DFT results

- Pb4Nb2O9 [P-3m1]: MACE-MPA-0 (machine-learned potential) volume 17 Å³ per atom
- Ga$_3$AsSb$_2$ [Cc, monoclinic], chemically ordered, Cc: PET-MAD-S 1.6 (machine-learned potential) volume 27 Å³ per atom
- AgGaSTe [R3m, rhombohedral]: DFT-PBEsol volume 26 Å³ per atom
- WSSe [P3m1]: PET-MAD-S 1.6+D3(BJ) (machine-learned potential) volume 19 Å³ per atom
- Cd2ZnSeTe2 [Imm2], +1% biaxial strain in the (100) plane: DFT-PBE volume 32 Å³ per atom
- MoAg [Cmmm], -2.4% biaxial strain in the (010) plane: PW91 (remark: doubtful: it relaxed to a cell whose proportions differ from the given one's by over 8%) volume 16 Å³ per atom
- NbWMo$_2$ [P2/m, monoclinic]: PET-OMat-S (machine-learned potential) volume 16 Å³ per atom
- GaAl3P4 [Pmm2]: DFT-r2SCAN volume 20 Å³ per atom
- calcium metavanadate (CaV$_2$O$_6$) [C2/m, monoclinic], at a pressure of 1.5 GPa: PET-OMat-S (machine-learned potential) volume 14 Å³ per atom
- Ta$_5$NbC$_6$ [C2/m, monoclinic], +1.6% [100] uniaxial strain: PET-OMAD-S (machine-learned potential) volume 11 Å³ per atom
- ZrSSe [P3m1, trigonal]: optB88-vdW volume 24 Å³ per atom
- Zr$_2$Au$_2$In [P4/mbm, tetragonal]: DFT-PBE volume 21 Å³ per atom
- SnRuBa2O6 [P4/mmm], uniaxially strained by -1% along [100]: PET-OMat-S (machine-learned potential) volume 14 Å³ per atom
- TaMoS$_2$Se$_2$ [P$\bar{6}$m2, hexagonal], +1.5% [1$\bar{1}$00] uniaxial strain: PBE+D3(BJ) volume 19 Å³ per atom
- LuH3O3 [P63]: DFT-PBEsol volume 8 Å³ per atom
- Cs$_2$AgCuO$_2$ [C2/m, monoclinic]: AM05 volume 28 Å³ per atom
- AlPb$_2$TaO$_6$ [Fm$\bar{3}$m, cubic]: DFT-PBEsol volume 12 Å³ per atom
- Sn2C3Si3 [Cm]: DFT (LDA) volume 15 Å³ per atom
- Li$_2$TaPO$_6$ [R$\bar{3}$, rhombohedral]: DFT-PBE volume 9 Å³ per atom
- NbRu$_2$ [P6$_4$22, hexagonal], at a pressure of 4.5 GPa: DFT-PBE volume 15 Å³ per atom
- Ge$_2$ScSb$_3$Se$_8$ [C222, orthorhombic]: MACE-MPA-0 (machine-learned potential) volume 26 Å³ per atom
- ordered CdSe$_{0.25}$Te$_{0.75}$ [P3m1, trigonal], -2% biaxial strain parallel to (0001): DFT-PBE volume 34 Å³ per atom
- zinc-blende GaAs [F-43m], -1% biaxial strain in the (001) plane: DFT (LDA) volume 22 Å³ per atom [measured: unstrained GaAs (F-43m): volume = 22.59 Å³/atom (diffraction)]
- L12 Fe$_3$Ni [Pm$\bar{3}$m, cubic]: DFT-PBE volume 12 Å³ per atom
- Si7C [P-43m], -0.8% biaxial strain in the (111) plane: GFN1-xTB (tight binding) volume 19 Å³ per atom
- MgInAlO$_4$ [R3m, rhombohedral], +1% [1$\bar{1}$00] uniaxial strain: DFT-PBEsol volume 11 Å³ per atom
- cubic barium metastannate: DFT-PBEsol volume 14 Å³ per atom [measured: volume = 13.87 Å³/atom (diffraction)]
- MoSeTe [P-3m1]: PBE+D3(BJ) volume 22 Å³ per atom
- tellurium-I, +3% [1$\bar{1}$00] uniaxial strain: PBE+D3 volume 34 Å³ per atom [measured: unstrained Te (P3121): volume = 33.99 Å³/atom (diffraction)]
- Ce$_2$NAs [P3m1, trigonal]: DFT-PBEsol volume 25 Å³ per atom
- InGaAlAs3 [P3m1]: MACE-MPA-0 (machine-learned potential) volume 25 Å³ per atom
- dicopper sulfide (Cu$_2$S) [I4$_1$/amd, tetragonal], +1.5% biaxial strain parallel to (001): DFT-PBEsol volume 15 Å³ per atom [measured: unstrained Cu2S (P43212): volume = 15.02 Å³/atom (diffraction)]